We ran PBE0@PBE on tetragonal BaO2 (-2.4% biaxial strain in the (001) plane) and found that its theoretical min. direct gap is 4.779 eV. We ran PET-MAD-S 1.6 (machine-learned potential) on zinc selenide (ZnSe) (+0.8% biaxial strain in the (001) plane) and found that its atomic volume is 23 Å^3/atom. As measured, unstrained ZnSe (F-43m) has a volume of 22.76 Å³/atom (diffraction).